DFT results

Calculations on monoclinic ordered Hf0.5Zr0.5O2 (P2/c, No. 13) with HSE06 hybrid DFT yield a calculated band gap Eg of 6.1 eV.

Calculations on orthorhombic CaO7Te2 (Imma, No. 74) with HSE06 hybrid DFT yield a calculated band gap Eg of 2.9 eV.

With HSE06 hybrid DFT, we obtain for orthorhombic (NH4)2C2O4·H2O (Pba2, No. 32) a calculated band gap Eg of 5.0 eV.

With r2SCAN+U, we obtain for Ni3TeO6 (R3) a calculated band gap Eg of 2.4 eV. When it is measured, the optical gap is 2.6 eV (roughly, the onset of strong interband transitions, at 4.2 and 300 K, from optical transmittance, on a single crystal).

With r2SCAN meta-GGA, we obtain for tetragonal Al8Ni6Pt4TiZn (I-4, No. 82) a calculated band gap Eg of 0.0 eV.

With an optimally tuned hybrid with spin-orbit coupling, we obtain for Cd2SiO4 (Fddd) a calculated band gap Eg of 4.2 eV.

Calculations on thortveitite-type YDS with HSE06 hybrid DFT yield a calculated band gap Eg of 6.6 eV.

Calculations on Ge7SbO15F (P1) with HSE06 hybrid DFT yield a calculated band gap Eg of 4.5 eV.